DFT results

* Ga₂Al₄PNAs₄ (Cm), sheared by +1.5% between the [001] and [010] axes: DSH calculated band gap 1.15 eV
* CsCl-type VRu: LAK volume 13.9 Å³/atom; vs lab value: volume = 13.50 Å³/atom (diffraction)
* SrLaIr₄ intermetallic (F-43m): PBEsol density of states within about 0.2 eV of the Fermi level 0.998 states/eV per atom, shear modulus (Hill average) 57.36 GPa, Young's modulus (Hill average) 155.7 GPa, elastic constant C11 244.9 GPa, elastic constant C12 149.2 GPa, elastic constant C44 64.77 GPa
* ZrNbAl₃Ga intermetallic (R3m): SCAN+rVV10 formation energy -0.49 eV/atom
* CdZnAl4O8 (F-43m): r2SCAN volume 10.0 Å³/atom
* Cu₂CdSiSeTe₃ (Cm), -1% strain applied along the [100] axis: r2SCAN+SOC calculated band gap 0.58 eV
* RbKO2 (C2/c): SCAN mean electron effective mass 0.97 m_e
* Sc5GaN6 (Pmmm): r2SCAN hole mass (harmonic mean over directions) 0.386 m_e, shear modulus (Hill average) 149.6 GPa, Young's modulus (Hill average) 363.8 GPa, Poisson's ratio (Hill average) 0.216, longitudinal speed of sound in a polycrystal 9.382 km/s
* TaNb₄Mo intermetallic (Cmmm), -2% strain applied along the [100] axis: LDA density of states within about 0.2 eV of the Fermi level 1.198 states/eV per atom
* RbKTe (P4/nmm): r2SCAN mean electron effective mass 0.28 m_e
* Ti₃V₂CrN₆ (titanium vanadium chromium nitride) (C2/m): PBEsol volume 8.8 Å³/atom
* MnAl5 (P-62m), +1.5% biaxial strain in the (0001) plane, other dimensions held: r2SCAN mean distance to the nearest neighbour 2.644 Å, shortest distance from Mn to its first shell of neighbours 2.690 Å, longest distance from Mn to its first shell of neighbours 2.729 Å